Calculated properties

Compound & Symmetry & System & Theory & Remark & Result & lab value \\
\hline
Li2IrF & #194 & - & r²SCAN+rVV10 & - & spin polarisation of the current, negative for the minority spin 0.00 %; root-mean-square Fermi velocity 6.59 10⁵ m/s; lowest plasma frequency of any direction 0.15 eV; resistivity times mean free path 12.5 10⁻¹⁶ Ω m²; resistivity times mean free path, along the best axis 8.3 10⁻¹⁶ Ω m²; highest plasma frequency of any direction 7.03 eV & - \\
TiTaB2 & #26 & - & DFT-PBEsol & - & net magnetic moment 0.00 μB/atom & - \\
Y2Mn3Fe & #166 & wavelength: 633, thickness: 10 & r²SCAN, for the best-conducting or the mean polarisation & above a zero of ε1 at 0.30 eV that is too damped to count & energy of the lowest plasmon for the best-conducting or the mean polarisation 6.82 eV & - \\
Pd19Pt2Au6O30 & #71 & - & DFT-r2SCAN & - & formation energy -0.47 eV/atom & - \\
Ga5Al3O12 & P1 & temperature: 300 & DFT-r2SCAN & - & lattice thermal conductivity in its best direction at 300 K by the Boltzmann equation in r2SCAN 20.28 W/(m K); mean lattice thermal conductivity with one isotope of each element at 300 K by the Boltzmann equation in r2SCAN 17.24 W/(m K); share of the heat-carrying phonons' scattering that is by four-phonon collisions at 300 K by the Boltzmann equation in r2SCAN 2.8 %; free path beyond which half of the heat is carried at 300 K by the Boltzmann equation in r2SCAN 110.4 nm; lattice thermal conductivity along a at 300 K by the Boltzmann equation in r2SCAN 14.68 W/(m K); lattice thermal conductivity along b at 300 K by the Boltzmann equation in r2SCAN 20.28 W/(m K) & - \\
CaLaO2 & #141 & - & DFT-r2SCAN & - & formation energy -3.01 eV/atom & - \\
Be2Ge3O8 & #12 & - & DFT-r2SCAN & - & density 5.29 g/cm³; cohesive energy 5.39 eV/atom & - \\
Ni2O3 & #10 & - & r²SCAN+U & - & net magnetic moment 0.00 μB/atom & - \\
MoO3 & #173 & - & r²SCAN+U & - & net magnetic moment 0.00 μB/atom & - \\
Ba2SrMgTe2S3 & #11 & - & DFT-HSE06 & - & calculated band gap 0.64 eV & - \\
Y3GeSe2 & #71 & - & DFT-r2SCAN & - & net magnetic moment 0.00 μB/atom & - \\
Na5As3 & #123 & - & DFT-r2SCAN & - & volume 21.4 Å³/atom & - \\
Co3Ge4Si3 & Im-3m & - & DFT-r2SCAN & - & bulk modulus 155 GPa & - \\
CsCl-type YMg & - & - & r²SCAN+rVV10 & - & volume 27.5 Å³/atom & volume = 27.20 Å³/atom (diffraction) \\
Rh3Ge2 & P-3m1 & - & DFT-PBEsol & - & net magnetic moment 0.00 μB/atom & - \\
InSnS2 & #123 & - & r²SCAN+rVV10 & - & ratio of the second-greatest to the greatest of the three principal plasma energies 1; share of sunlight that a flat surface absorbs 52 %; transmittance of daylight through a film 10 nm thick 34 %; plasmonic quality −ε1/ε2 at 633 nm 0.00; reflectance at 633 nm 38 %; contrast of the reflectance between polarisations at 633 nm 9 points & - \\
Si2As2O7 & #143 & - & DFT-r2SCAN & - & net magnetic moment 0.00 μB/atom & - \\
CsSr2LaNi8P8 & P4/nmm & - & DFT-PBEsol & - & bulk modulus 71 GPa & - \\
GaAlN2 & #156 & temperature: 300 & DFT-HSE06 & - & lattice thermal conductivity along c at 300 K by the Boltzmann equation in HSE06 140.43 W/(m K) & - \\
Ca3CdO4 & #139 & temperature: 300 & DFT-r2SCAN & - & lattice thermal conductivity along c at 300 K by the Boltzmann equation in r2SCAN 12.48 W/(m K) & - \\
Rb3TlRe4Se10 & #146 & - & DFT-HSE06 & - & calculated least direct gap 1.82 eV & - \\
Gd2Si3O9 & #193 & - & DFT-r2SCAN & - & density 4.70 g/cm³; energy above competing phases 39 meV/atom; cohesive energy 6.72 eV/atom & - \\
ScSi3Te6 & #146 & - & r²SCAN+D4 & - & volume 29.9 Å³/atom & - \\
BiNOF6 & #205 & - & r²SCAN+rVV10 & - & shear modulus 12 GPa; Young's modulus 31 GPa & - \\